Simulation summary

Task: estimate the PBE result for Pb2Cd3S4Se [Imm2] (on the lattice of Pb2Zn3S4Se).
Answer: orientationally averaged effective hole mass (harmonic average) 0.775 m_0

Q: What does r²SCAN give for ZrTiO4 [C2/m] (+0.75% biaxial strain in the (010) plane)?
A: The energy difference ΔE with respect to the unstrained lattice is 1.563 meV atom⁻¹ and the mean biaxial stress (tension positive) is 2.465 GPa.

Task: estimate the EAM (force field) result for NiCo5Pd2 [P3m1] (-3% biaxial strain in the (0001) plane).
Answer: V/N 11.8 Å^3/atom

Task: estimate the r2SCAN+rVV10 result for Mn2P2S3Se3 [R3].
Answer: formation energy from the elements -0.62 eV/atom

Task: estimate the PBEsol result for MgCd2PAs [P3m1] (+3.6% strain along [11-20], no Poisson relaxation).
Answer: energy difference ΔE with respect to the unstrained lattice 7.634 meV atom⁻¹ and uniaxial normal stress (compression negative) 3.290 GPa

Task: estimate the PBE result for Mg3As2O8 [P2_1/c].
Answer: formation energy from the elements -2.04 eV/atom
In the lab, Mg3As2O8 (phase not stated) shows a formation enthalpy of -3091.3 kJ/mol (298 K).

Q: What does EAM (force field) give for NiAg [R-3m]?
A: The shear modulus (VRH average) is 37.02 GPa, the VRH Young's modulus is 101.2 GPa, the c11 is 189.7 GPa, the c12 is 100.7 GPa, the c13 is 90.67 GPa and the c33 is 200.2 GPa.

Q: What does LDA give for CuAl2-type Zr2Fe (+3.38% [001]/[110] shear strain)?
A: The D(E) averaged from about 0.2 eV below to about 0.2 eV above EF is 1.006 states/eV per atom, the energy difference ΔE with respect to the unstrained lattice is 1.718 meV atom⁻¹ and the tangential stress is 0.902 GPa.

Q: What does PBE give for SrPSe3 [P2_1/c] (biaxially strained by +1.5% in the (001) plane)?
A: The energy difference ΔE with respect to the unstrained lattice is 1.002 meV atom⁻¹ and the mean biaxial stress (tension positive) is 0.517 GPa.

Task: estimate the rigid-ion Morse (force field) result for CaTiSiO5 [C2/c] (biaxially strained by +4.5% in the (100) plane).
Answer: V/N 12.5 Å^3/atom
Experimentally, unstrained CaTiSiO5 (C2/c) has a volume of 11.49 Å³/atom (diffraction).

Task: estimate the PBE result for SrCaSn2O6 [Fm-3m] (at 2.5 GPa).
Answer: calculated band gap 1.77 eV

Task: estimate the PBE result for Mn3Co3Ga2 [P-4m2] (remark: doubtful: it includes the strain energy of another functional's geometry).
Answer: formation energy from the elements -0.04 eV/atom

Q: What does PBEsol give for BaSrTi2O6 [P4mm] (+1.5% biaxial strain in the (001) plane)?
A: The V/N is 12.4 Å^3/atom.

Task: estimate the MACE-MPA-0+D3(BJ) (machine-learned potential) result for Sc2Se2Te [R3m].
Answer: bulk modulus K 30 GPa

Task: estimate the rVV10 result for SiSeBr2 [C2/m].
Answer: D(E) averaged from about 0.2 eV below to about 0.2 eV above EF 0.280 states/eV per atom

Task: estimate the PBEsol result for Ti3N2O3 [Cmc2_1].
Answer: orientationally averaged effective hole mass (harmonic average) 1.391 m_0

Task: estimate the WC result for MgCr2S4 [Fd-3m] (P = 5 GPa).
Answer: magnetization M 0.86 μB per atom

Q: What does PBEsol give for CdZn3S2Se2 [P3m1]?
A: The a-axis lattice constant is 3.944 Å, the lattice parameter c is 13.14 Å, the density ρ is 4.977 g/cc and the average nearest-neighbor distance is 2.395 Å.

Task: estimate the PBE+D3(BJ) result for WZrS4 [P-6m2] (+3% biaxial strain in the (0001) plane).
Answer: a-axis lattice constant 3.434 Å, lattice parameter c 11.95 Å, density ρ 5.488 g/cc, average nearest-neighbor distance 2.512 Å, shortest Zr–X distance (X in the first shell) 2.548 Å and maximum first-shell Zr–neighbour separation r_max 2.548 Å

Task: estimate the r²SCAN result for Cd5SeTe4 [I4/mmm] (+2% uniaxial deformation along [110]).
Answer: calculated band gap 0.00 eV
In the lab, unstrained Cd5SeTe4 (alloy, F-43m) shows a band gap of 1.43 eV (photoluminescence).

Q: What does LDA (VWN) give for Sc2Ge2O5 [P-3m1] (remark: doubtful)?
A: The orientationally averaged effective hole mass (harmonic average) is 1.827 m_0.

Task: estimate the non-SCC DFTB (tight binding) result for beta-tridymite SiO2 [P6_3/mmc] (-3% strain along [1-100], no Poisson relaxation).
Answer: energy difference ΔE with respect to the unstrained lattice 11.31 meV atom⁻¹ and uniaxial normal stress (compression negative) -7.528 GPa

Task: estimate the GW (G₀W₀@PBE) result for CsAu3O2 [P-3m1].
Answer: calculated band gap 3.30 eV

Task: estimate the PBE result for Cd2SeTe [R3m] (biaxially strained by +2.4% in the (0001) plane).
Answer: calculated band gap 0.26 eV

Q: What does PBE+D3 give for rock-salt NaBr [Fm-3m]?
A: The orientationally averaged effective hole mass (harmonic average) is 1.003 m_0.

Task: estimate the PBEsol result for wurtzite ZnTe [P6_3mc].
Answer: shear modulus (VRH average) 23.97 GPa, VRH Young's modulus 62.09 GPa, c11 84.88 GPa, c12 37.37 GPa and c13 27.31 GPa
In the lab, ZnTe (F-43m) shows a shear modulus of 23.4 GPa and a Young's modulus of 61.1 GPa.

Q: What does PBEsol give for MnMoN2 [P-6m2] (-1% biaxial strain in the (11-20) plane)?
A: The D(E) averaged from about 0.4 eV below to about 0.4 eV above EF is 0.479 states/eV per atom, the highest spin moment of any atom is 1.945 μ_B, the energy difference ΔE with respect to the unstrained lattice is 4.060 meV atom⁻¹ and the mean biaxial stress (tension positive) is -7.309 GPa.

Task: estimate the WC result for VNbC2 [Imma].
Answer: D(E) averaged from about 0.4 eV below to about 0.4 eV above EF 0.481 states/eV per atom

Q: What does PBEsol give for NbP [I4_1md] (-1.5% uniaxial deformation along [001])?
A: The energy difference ΔE with respect to the unstrained lattice is 2.640 meV atom⁻¹ and the uniaxial normal stress (compression negative) is -3.503 GPa.

Task: estimate the PBEsol result for B2NSb [P3m1].
Answer: D(E) averaged from about 0.2 eV below to about 0.2 eV above EF 0.242 states/eV per atom and Fermi-surface average of vF 4.339 10⁵ m/s

Task: estimate the PBEsol result for Ga4Al2P3Sb3 [Pm].
Answer: lowest Γ-point phonon frequency excluding acoustic modes (imaginary reported as negative) 42.63 cm⁻¹

Q: What does PBE+D3(BJ) give for NbWS2Te2 [P3m1] (-0.5% uniaxial deformation along [1-100])?
A: The strain averaged over the two transverse directions is 0.098 %.